Calculated properties

| Compound | Symmetry | System | measured | Theory | Remark | Result |
|---|---|---|---|---|---|---|
| Re3Ir | Pm-3m | - | - | DFT (LDA) | doubtful | D(E) averaged from about 0.2 eV below to about 0.2 eV above E_F 0.682 states/eV per atom; average v_F 5.616 10⁵ m/s |
| Ti3ZnLi2O8 | P2_13 | -1.6% biaxial strain in the (001) plane | - | DFT (PBEsol) | - | calculated E_g^dir 3.234 eV |
| Ga3Zn5La2 | P-4m2 | - | - | PET-OMat-S (machine-learned potential) | - | average volume per atom 20 A^3/atom |
| Tl2SnCl6 (thallium hexachlorostannate) | Fm-3m | - | volume 27.53 Å³/atom (diffraction) | SevenNet-l3i5 (machine-learned potential) | - | average volume per atom 30 A^3/atom |